First-principles data

alpha-Sr2CrO4 (space group I4/mmm)
functional: v2-sregTM
net magnetic moment μ: 0.3 Bohr magnetons per atom

GeSi8C3 (space group Pmm2)
functional: WC
density of states N(E) averaged over approximately E_F ± 0.4 eV: 0.118 states/eV per atom

indium aluminum nitride In3AlN4 (space group P3m1), Zn replacing In (Zn_In) (site 1 of 6), 1/18 substitution
functional: HSE06 hybrid DFT
remark: doubtful: a missing or small moment may come from starting with too little spin, or none
theoretical width of the largest electronic gap close to E_F: 0.858 eV
theoretical ε(lowest unoccupied) − ε(highest occupied): 0.000 eV
total spin magnetic moment of the cell: 0.000 Bohr magnetons
largest on-site spin moment: 0.000 Bohr magnetons

titanium tungsten cobalt germanide Ti2WCo3Ge3 (space group Amm2)
functional: DFT (PBEsol)
lattice parameter along the a axis: 3.668 Å
cell parameter along the b axis: 10.46 Å
lattice constant c: 6.182 Å
crystal density: 9.437 g/cm3
mean nearest-neighbour (NN) spacing: 2.419 Å
minimum atomic pair distance r_min: 2.328 Å

CrVO4-type PVO4 (space group Cmcm)
functional: r2SCAN meta-GGA
remark: not the ground state
lattice parameter along the a axis: 5.226 Å
cell parameter along the b axis: 7.790 Å
lattice constant c: 6.342 Å
experimental value: a = 5.232, b = 7.774, c = 6.285 Å (diffraction, on the paper's own axes)

francium strontium fluoride FrSrF3 (space group Pm-3m), neutral Sr vacancy (V_Sr), 35-site supercell
functional: r2SCAN+rVV10
total spin magnetic moment of the cell: 2 Bohr magnetons
largest on-site spin moment: 0.254 Bohr magnetons

Mg-Ti-Zn compound MgTiZn (space group P4/nmm), (100) face, 7.9 Å thick
functional: MS-B86bl
remark: doubtful: it includes the strain energy of another functional's geometry
surface energy: 1.4 J m-2

palladium bismuth phosphide Pd8BiP3 (space group Cm)
functional: AM05
remark: doubtful: it includes the strain energy of another functional's geometry
heat of formation: -0.4 eV/atom

nickel bismuth fluoride NiBi2F8, Hf replacing Bi (Hf_Bi) in a sheet, 1/6 substitution
functional: DFT (PBEsol)
remark: not the ground state
ionization potential: 5.0 eV

Sr3Ca3As4P2 (space group P-62m), Ge replacing P (Ge_P), 1/6 substitution
functional: vdW-DF2
remark: doubtful
total spin magnetic moment of the cell: 0.499 Bohr magnetons
largest on-site spin moment: 0.092 Bohr magnetons

Y2HfN3 (space group P-3m1), neutral C interstitial, 24-atom cell, from the pure elements
functional: r2SCAN meta-GGA
defect formation enthalpy ΔH_f: 3.9 eV

vanadium cobalt silicide VCoSi (space group R-3m)
functional: HSE06 hybrid DFT
theoretical E_g (direct): 0.920 eV
harmonic mean of the directional hole effective masses: 0.928 m₀

Hg-Ag-Pd compound Hg4Ag4Pd (space group I4/mmm)
functional: MACE-MPA-0 (machine-learned potential)
elastic modulus C44: 13.91 GPa
frequency of the highest optical mode at Γ in the computed cell: 121.7 cm-1
E_mix (ref. Hg4Ag5 and Hg4Pd5, both I4/mmm): -9.650 meV per atom
polycrystalline Poisson's ratio ν (Hill average): 0.415
polycrystalline longitudinal sound velocity: 2.588 km/s
transverse wave speed c_T in a polycrystalline solid: 0.986 km/s

Fe-Pt-Ni compound Fe3Pt2Ni (space group C2/m), (100) face, 6.4 Å thick
functional: DFT (PBEsol)
vacuum work function: 5.1 eV

diamond cubic Si, (311) face, 9.8-Å-thick slab passivated with hydrogen
functional: LAK
theoretical E_g: 1.9 eV
experimental value: bulk Si (diamond structure, Fd-3m): band gap = 1.1 eV (0 K)

Ni-Au-Sn compound NiAuSn3 (space group P21/c)
functional: HSE06 hybrid DFT
theoretical E_g: 0.0 eV

Ge2BiInTe5 (space group P3m1), Pb replacing In (Pb_In), 1/4 substitution
functional: r2SCAN meta-GGA
density of states N(E) averaged over approximately E_F ± 0.4 eV: 0.231 states/eV per atom

scandium aluminum nitride ScAlN2 (space group R3m), S replacing N (S_N) (next to 4 Sc), 1/16 substitution
functional: r2SCAN meta-GGA
ΔE_sub: 1.6 eV

Ti-Pt compound Ti2Pt (space group I4/mmm)
functional: PET-MAD-S 1.6 (machine-learned potential)
volume: 16 Å3/atom

lutetium platinum silicide LuPt2Si2 (space group P4/nmm), Hf replacing Lu (Hf_Lu), 1/8 substitution
functional: DFT-LDA
density of states N(E) averaged over approximately E_F ± 0.4 eV: 0.446 states/eV per atom

Mn-Fe-Co compound MnFe4Co3 (space group R-3m), neutral Fe antisite on the Mn site (Fe_Mn), 32-site supercell
functional: DFT (PBEsol)
density of states N(E) averaged over approximately E_F ± 0.4 eV: 0.708 states/eV per atom
spin polarization near E_F: 4.14 %
total spin magnetic moment of the cell: 71.45 Bohr magnetons
largest on-site spin moment: 2.699 Bohr magnetons

Sc-Zr-Zn compound ScZr4Zn5 (space group P4/mmm), neutral Zn vacancy (V_Zn) (site 3 of 3), 40-atom cell, chemical potentials of the pure elements
functional: r2SCAN meta-GGA
defect formation enthalpy ΔH_f: 1.9 eV

Y2Cu3InGa4 (space group C222)
functional: HSE06 hybrid DFT
density of states N(E) averaged over approximately E_F ± 0.4 eV: 0.303 states/eV per atom

MgAg2Cu (space group I4/mmm), (100) surface, 6.0 Å film
functional: TM
vacuum work function: 4.2 eV